First-principles data

1. L12 Mn$_{3}$Pt [Pm-3m, No. 221], [110] axis strained uniaxially by +1.2%: r²SCAN+SOC net spin moment 3.1 μ_B/atom
2. In$_{4}$Al$_{2}$PAs$_{5}$ [P3m1, No. 156]: r2SCAN meta-GGA E$_{f}$ -0.4 eV per atom
3. Ba2LaRuO6 [R-3]: SevenNet-0 (machine-learned potential) (remark: not the ground state) volume per atom 16 Å^3/atom [observed: Ba2LaRuO6 (P-1): volume 15.59 Å³/atom (diffraction)]
4. Li2SnSSe2 [Imm2]: GGA-PBEsol bulk modulus 31 GPa
5. Ta3NbSb4O4 [P1]: GGA-PBEsol theoretical density 9.405 g/cc, average nearest-neighbor distance ⟨d$_{NN}$⟩ 2.268 Å, unit cell dimension a 5.567 Å, b-axis lattice constant 6.123 Å, lattice parameter c 6.208 Å, mean distance between the antimony site and the 4 closest atoms 2.933 Å
6. RbBrCl2 [R-3m]: vdW-DF-cx elastic Debye temperature θ$_{D}$ 161.9 K
7. LaAuSe$_{2}$ [C2/m, No. 12]: GGA-PBEsol (remark: without LO-TO splitting) highest-frequency Γ mode without LO–TO splitting 235 cm⁻¹
8. Zr$_{2}$In [I4/mmm, No. 139]: DFT-LDA lowest ω$_{opt}$(Γ) (< 0 if imaginary) 104.9 cm⁻¹
9. Mg$_{2}$SnSiN$_{4}$ [I-42m, No. 121], at p = 5 GPa: r²SCAN-L theoretical minimum direct energy gap 2.267 eV
10. InBiSb$_{2}$O$_{6}$ [Pc, No. 7]: SevenNet-l3i5 (machine-learned potential) bulk modulus 20 GPa
11. ZnAsP [I2$_{1}$2$_{1}$2$_{1}$, No. 24]: r²SCAN+SOC electron band mass 0.23 m0
12. Ag2SiSe2Te [Cmc21]: DFT-LDA volume per atom 25 Å^3/atom